Simulation summary

Q: What does PBE give for an isolated sheet of BiAsSe2Te (under an in-plane biaxial strain of +2%)?
A: The calculated energy gap is 0.7 eV.

Task: estimate the MACE-MPA-0 (machine-learned potential) result for MoFeB [P-62m].
Answer: G_H 122.7 GPa, Young's modulus E in the Hill approximation 318.3 GPa, C11 397.3 GPa, C12 138.5 GPa, C13 234.2 GPa and C33 359.4 GPa

Task: estimate the PET-OMAD-S (machine-learned potential) result for ZnMo3Ta3Ge [R3, no. 146] (+1.6% axial strain in the [0001] direction).
Answer: E_strained − E_unstrained 2.534 meV/atom and σ_uniaxial (tensile > 0) 3.273 GPa

Q: What does PET-OMat-S (machine-learned potential) give for ordered Hg0.5Zn0.5S [P3m1, no. 156] (+1% (11-20) biaxial strain)?
A: The volume is 24 A^3/atom.

Q: What does revPBE give for Co2FeMn [Cmm2, no. 35]?
A: The DOS within ~0.2 eV of E_F is 1.268 states/eV per atom, the spin polarisation near the Fermi level is -11.61 % and the maximum spin magnetic moment on a single atom is 2.602 Bohr magnetons.

Q: What does PBEsol give for PtBaSb [P-6m2, no. 187]?
A: The DOS within ~0.2 eV of E_F is 0.679 states/eV per atom, the direction-averaged Drude plasma frequency is 4.223 eV, the ab-plane unscreened plasma frequency is 5.023 eV, the Drude ħω_p (c-axis component) is 1.746 eV, the orientationally averaged ρλ figure of merit is 17.07 10⁻¹⁶ Ω m² and the basal-plane resistivity scaling figure of merit (ρ_0λ) is 12.73 10⁻¹⁶ Ω m².

Task: estimate the PET-OMAD-S (machine-learned potential) result for lutetium(III) phosphate [I4_1/amd, no. 141] (same cell size and shape as LaPO4).
Answer: frequency of the lowest Γ-point optical mode (negative values denote imaginary frequencies) -74.78 1/cm

Q: What does LDA give for ordered In0.8Al0.2P0.4Sb0.6 [Imm2, no. 44]?
A: The volume is 29 A^3/atom.

Q: What does PET-MAD-S 1.6 (machine-learned potential) give for Na4B2O5 [C2/c] (+2% biaxial strain in the (100) plane)?
A: The volume is 11 A^3/atom.
Experiment gives unstrained Na4B2O5 (C2/c) a volume of 11.42 Å³/atom (diffraction).

Task: estimate the HSE06 result for a sheet of Ti4Se4TeS3.
Answer: calculated energy gap 0.2 eV

Task: estimate the PBEsol result for ordered Cd0.5Zn0.5S0.5Se0.5 [P3m1, no. 156].
Answer: mass per unit volume 5.118 g/cc, mean nearest-neighbour (NN) spacing 2.439 Å, a 4.011 Å, unit-cell parameter c 6.726 Å and mean distance between the cadmium site and the 4 closest atoms 2.560 Å

Q: What does PBE give for Fe12Nd2As4P3 [P-6, no. 174]?
A: The volume is 13 A^3/atom.